Ba2InSbTe5 [Cmc21], interstitial H | the study of a defect (r2SCAN+rVV10, against HSE06's band edges) | defect's formation energy in mid-gap, under the growth that favours it: 1.46 eV | formation energy of interstitial H⁺ at the valence-band top: 0.87 eV
Mg3Pd13Sb2 [I4/mmm] | DFT (r2SCAN) | volume: 16.5 Å³ per atom
H|Si1Ge1|F at +1% strain with 16.5×10¹² holes per cm² | Our DFT code (LDA, charged gate) | gate voltage: -1.40 V | capacitance-equivalent thickness: 1.75 nm
nisbite (nickel diantimonide), (010) slab, no spin | r2SCAN+rVV10 | work function: 4.70 eV
orthorhombic BaRh3Ge2 [Imma] | DFT (r2SCAN) | density: 9.00 g/cm³ | energy above competing phases: -29 meV/atom | cohesive energy: 5.07 eV/atom | states at Fermi level: 0.31 per eV per atom
orthorhombic Li2CaO2 [Pnma] | DFT (r2SCAN) | volume: 9.9 Å³ per atom
orthorhombic NaZn3AlS5 [Pmn2_1] | r2SCAN+rVV10 | net moment: 0.00 μB per atom
In2AsP with −1% applied strain | VASP (HSE06, coarse mesh) | log10 of the direct electron Auger coefficient Cn: -30.40 cm⁶/s | height of the lowest X or L valley: 0.921 eV
cubic Ba2Ru(111) slab [Fm-3m] | r2SCAN+rVV10 | surface energy: 0.38 J/m²
trigonal Y3BPI [P3m1] | DFT (r2SCAN) | energy of formation: -1.05 eV per atom
trigonal TlLaTeSe [P3m1] | hybrid DFT (HSE06) | computed least direct gap: 2.13 eV
tetragonal Sr2CrNpO6 [I4/m], V_O (q = 0), O-rich | r2SCAN+U | defect formation energy: 5.17 eV
rhombohedral thallium trichloride(10-11) slab [R-3c] | r2SCAN+rVV10 (remark: may be polar) | surface energy: 0.36 J/m²
tetragonal Li2LaGaS4 [I-42m] | DD-r2SCANH with spin-orbit coupling | excess of the least direct gap over the band gap by DD-r2SCANH: 0.12 eV
orthorhombic SmErRh2Ga4 [Amm2] | DFT (r2SCAN) | energy of formation: -0.84 eV per atom
orthorhombic BaAg4S3 [Cmcm] | hybrid DFT (HSE06) | computed band gap: 1.82 eV
monoclinic TlCu3Se2 [C2/m] | r2SCAN+rVV10 | net moment: 0.00 μB per atom
tetragonal Lu2Ir2Bi [I4/mmm] | r2SCAN+rVV10 | energy of formation: -0.49 eV per atom
BP doped to 10^19.6 cm⁻³ with silicon, grown at 1100 °C in 10^−1 bar of hydrogen with the anion chemical potential a fraction 0.5 of the way from the anion-poor to the anion-rich limit, and subsequently annealed at 700 °C | Our DFT code (r2SCAN) | log10 of the holes per cm³: 19.42 | acceptor level: 0.0762 eV | log10 of the solubility per cm³: 18.71 | supersaturation: 0.382 eV
cubic CaPt3 [Pm-3m] | DFT (r2SCAN) | density: 15.43 g/cm³ | energy above competing phases: 191 meV/atom | cohesive energy: 5.41 eV/atom | states at Fermi level: 1.00 per eV per atom
trigonal PbAs2O6 [P-31m] | DD-r2SCANH with spin-orbit coupling | excess of the least direct gap over the band gap by DD-r2SCANH: 0.37 eV
trigonal BaThI6 [P-31c] | r2SCAN+rVV10 | net moment: 0.00 μB per atom
orthorhombic ZnBe2O3 [Imm2] | DFT (r2SCAN) | bulk modulus: 194 GPa
rhombohedral NpPuAs2 [R-3m] | DFT (r2SCAN) (remark: the magnetic order is undecided) | largest atomic moment: 4.85 μB
tetragonal Rb2LaBrF4 [P4/mmm] | a calculation of Ce³⁺'s light (PBEsol ΔSCF and a learned potential's force constants) | width of each of Ce³⁺'s two emission bands at 300 K: 155 meV
orthorhombic BaCaSi [Pnma] | DFT-PBE | net moment: 0.00 μB per atom
hexagonal Re3Pd [P6_3/mmc], no spin | DFT (r2SCAN) | volume: 14.6 Å³ per atom
monoclinic bismuth tribromide [C2/m] | r2SCAN+rVV10 | density: 5.28 g/cm³ | energy above competing phases: -320 meV/atom | cohesive energy: 2.56 eV/atom [experiment: BiBr3 (P21/c): density = 5.604 g/cm³, cohesive energy = 1.96 eV per atom (heats of formation)]
2 nm of TiN with Σ5(210) boundaries lined with Y and S | Our DFT code (PBE) with saddles | log10 of the lifetime in hours: -0.23 | solution energy of copper: 0.582 eV | migration barrier of copper: 0.832 eV | boundary energy: 0.538 J/m²
tetragonal BiOBr [P4/nmm] | r2SCAN+D4 | volume: 21.2 Å³ per atom [experiment: volume = 20.64 Å³/atom (diffraction)]
orthorhombic LaNiSn2 [Cmcm] | DFT (r2SCAN) | net moment: 0.00 μB per atom
tetragonal Pt6Pb2P [I4/mmm] | DFT (r2SCAN) | volume: 18.0 Å³ per atom